{"formula": "orthorhombic Ag2SO4", "sg": "Fddd", "xc": "DFT-LDA", "lattice constant a [Å]": 5.325, "cell parameter along the b axis [Å]": 11.132, "lattice parameter c [Å]": 12.101, "experimental value": "a = 5.796, b = 10.224, c = 12.667 Å (diffraction, on the paper's own axes)"}
{"formula": "CeSi (cerium monosilicide)", "sg": "Pnma, No. 62", "xc": "SCAN", "lattice constant a [Å]": 8.205, "cell parameter along the b axis [Å]": 3.902, "lattice parameter c [Å]": 5.919, "experimental value": "a = 8.301, b = 3.966, c = 5.965 Å (295 K, neutron powder diffraction, on the paper's own axes)"}